Calculated properties

Q: What does PET-OMat-S (machine-learned potential) give for Pd2Cd3 [P-3m1] (remark: without LO-TO splitting)?
A: The highest zone-center phonon frequency is 168 cm⁻¹.

Q: What does r2SCAN meta-GGA give for Nb5Mo [Cmmm] (-3.6% strain along [010], no Poisson relaxation)?
A: The lowest optical phonon at the zone centre (negative if imaginary) is 128.3 cm⁻¹.

Task: estimate the PET-OMat-S (machine-learned potential) result for tetragonal SiS2 [I-42d] (biaxially strained by +0.8% in the (001) plane) (remark: without LO-TO splitting).
Answer: highest zone-center phonon frequency 527 cm⁻¹
Measurements on unstrained SiS2 (bulk chain structure of edge-sharing tetrahedra, Ibam) find a highest zone-centre phonon of 630 cm⁻¹ (Raman).

Q: What does r2SCAN+rVV10 give for Sn2Cd2SeTe3 [Pm]?
A: The hole mass (harmonic mean over directions) is 0.504 m_e.